ordered Hg0.2Mg0.8S (R3m)
functional: r²SCAN+rVV10
calculated direct band gap: 1.716 eV

gamma-CuBr (F-43m)
functional: PBE+D3
bulk modulus: 53 GPa
experiment: bulk modulus 38.7 GPa

Ge3Ga2Te6 (R3m), ε_biax = +3% in the (0001) plane, all other strains zero
functional: rev-vdW-DF2
DOS within ~0.4 eV of E_F: 0.350 states/eV per atom
strain energy E_s: 15.35 meV per atom
mean in-plane normal stress in the tension-positive convention: 2.828 GPa

NiCoNa2O4 (P-3m1), biaxially strained by +1.6% in the (0001) plane
functional: CHGNet 0.3.0 (machine-learned potential)
volume: 10.8 Å³ per atom

Ag4TeO5 (P-1)
functional: SevenNet-l3i5 (machine-learned potential)
volume: 14.9 Å³ per atom

HfPbO3 (I4/m), biaxially strained by +3% in the (001) plane
functional: r2SCAN
calculated band gap: 2.88 eV
experiment: unstrained HfPbO3 (perovskite, Pbam): band gap 3.4 eV (optical measurement)

Sn2GeTe3 (P-3m1), biaxially strained by -2% in the (11-20) plane
functional: PBE
volume: 30.2 Å³ per atom

Sn4C3Ge (R3m), +2.4% biaxial strain in the (0001) plane
functional: rev-vdW-DF2
length of lattice vector a: 3.811 Å
lattice constant c: 37.49 Å
crystal density: 6.166 g/cc
mean nearest-neighbour distance: 2.260 Å
shortest Sn nearest-neighbour distance: 2.205 Å
first-shell Sn bond distance (max.): 2.296 Å

NiFeMo4B4 (C2/m)
functional: SevenNet-l3i5 (machine-learned potential)
volume: 10.4 Å³ per atom

Sc2InAl2N5 (C2/m), +0.5% biaxial strain in the (010) plane
functional: PBEsol
first-shell Sc bond distance (max.): 2.370 Å
strain along the (010) plane normal: -0.221 %

VHfS4 (P-3m1), biaxially strained by -2.4% in the (0001) plane
functional: rev-vdW-DF2
remark: doubtful
magnetization M: 0.16 μ_B/atom

NiAsSe (Immm)
functional: PBEsol
crystal density: 6.662 g/cc
mean nearest-neighbour distance: 2.352 Å
length of lattice vector a: 3.347 Å
lattice parameter b: 7.136 Å
lattice constant c: 8.875 Å
mean bond length between the Se site and its 2 nearest neighbours: 2.295 Å
experiment: NiAsSe (jolliffeite, Pa-3): density 7.1 g/cm³

SnFeRh2 (Fm-3m)
functional: PBEsol
E_form: -0.25 eV atom⁻¹

In6ZnSiN8 (Pm)
functional: MACE-MPA-0+D3(BJ) (machine-learned potential)
Voigt–Reuss–Hill shear modulus: 47.75 GPa
isotropic Young's modulus in the Voigt–Reuss–Hill (VRH) scheme: 125.9 GPa
Poisson's ratio (Voigt–Reuss–Hill average): 0.319
polycrystalline longitudinal sound velocity: 5.316 km/s
transverse elastic wave velocity in the polycrystal: 2.743 km/s
Debye temperature Θ_D from the average sound velocity: 373.9 K

BiSb (R3m)
functional: PBEsol+D3(BJ)
calculated band gap: 0.00 eV

AlGaCu2O4 (P-3m1), using the Cu2InAlO4 cell parameters
functional: SevenNet-0 (machine-learned potential)
Voigt–Reuss–Hill shear modulus: 45.53 GPa
isotropic Young's modulus in the Voigt–Reuss–Hill (VRH) scheme: 119.2 GPa
second-order elastic constant C11: 136.9 GPa
second-order elastic constant C12: 67.50 GPa
second-order elastic constant C13: 57.06 GPa
second-order elastic constant C33: 373.0 GPa

ordered In0.5Al0.5N (Pmn21), pressure: 6 GPa
functional: LAK
calculated band gap: 1.83 eV
experiment: In0.5Al0.5N (alloy, wurtzite, P63mc): optical gap 2.56 eV (film, sputtered on sapphire, degenerate n-type 10^20-10^21 cm-3, Burstein-Moss shifted)

GaNbSe4 (P2/m), +1.6% biaxial strain in the (100) plane
functional: PBE+D3(BJ)
length of lattice vector a: 5.704 Å
lattice parameter b: 3.562 Å
lattice constant c: 6.618 Å
crystal density: 5.916 g/cc
mean nearest-neighbour distance: 2.565 Å
shortest Ga nearest-neighbour distance: 2.544 Å

NiPtCoMn (Pmmm), biaxially strained by +3% in the (001) plane
functional: vdW-DF2
calculated band gap: 0.00 eV

Nb2MgSr3O9 (P-3m1)
functional: PBE
crystal density: 5.190 g/cc
mean nearest-neighbour distance: 2.145 Å
length of lattice vector a: 5.705 Å
lattice constant c: 7.004 Å
mean bond length between the Sr site and its 12 nearest neighbours: 2.855 Å
experiment: density 5.378 g/cm³ (hexagonal perovskite, ceramic, X-ray density), a = 5.681, c = 6.942 Å (powder X-ray diffraction)

marcasite-type RuAs2, biaxially strained by +2% in the (001) plane
functional: r2SCAN
calculated band gap: 0.64 eV
experiment: unstrained RuAs2 (Pnnm): optical gap 0.8 eV (300 K, direct, approximate)

In2B3N3P2 (Cm)
functional: PET-OMat-S (machine-learned potential)
volume: 11.9 Å³ per atom

ZrO2 (P42/nmc), biaxially strained by -3.6% in the (001) plane
functional: CHGNet 0.3.0 (machine-learned potential)
volume: 11.2 Å³ per atom
experiment: unstrained ZrO2 (P42/nmc): volume 11.13 Å³/atom (diffraction)

Ti2SiGeO8 (Imm2)
functional: LDA
calculated band gap: 1.39 eV

GaInPAs (Pmn21), biaxially strained by +1% in the (001) plane
functional: PET-MAD-S 1.6+D3(BJ) (machine-learned potential)
strain energy E_s: 1.385 meV per atom
mean in-plane normal stress in the tension-positive convention: 0.921 GPa

Li2W2O7 (P-1), +2% biaxial strain in the (001) plane, other dimensions held
functional: PBEsol
electron effective mass: 3.44 mₑ

ZrTaCl6 (Fm-3m)
functional: SevenNet-0 (machine-learned potential)
lowest zone-center optical phonon frequency (negative if imaginary): -83.52 cm^-1

CaAgO2 (Cmme)
functional: PBEsol
length of lattice vector a: 6.823 Å
lattice parameter b: 9.044 Å
lattice constant c: 3.393 Å
crystal density: 5.709 g/cc
mean nearest-neighbour distance: 2.190 Å

Ga3ScMg2O8 (Cm), biaxially strained by -1.5% in the (001) plane
functional: LDA
calculated direct band gap: 2.477 eV

ZnSiBi2 (P3m1)
functional: PBEsol
DOS within ~0.2 eV of E_F: 0.319 states/eV per atom
mean Fermi speed: 4.149 10⁵ m/s

ordered Hf0.5Zr0.5C (R-3m), ε_biax = -3.6% in the (0001) plane, all other strains zero
functional: PBE
calculated band gap: 0.00 eV

ordered InSe0.75S0.25 (P-6m2)
functional: PBEsol+D3
remark: doubtful: it includes the strain energy of another functional's geometry
E_form: -0.51 eV atom⁻¹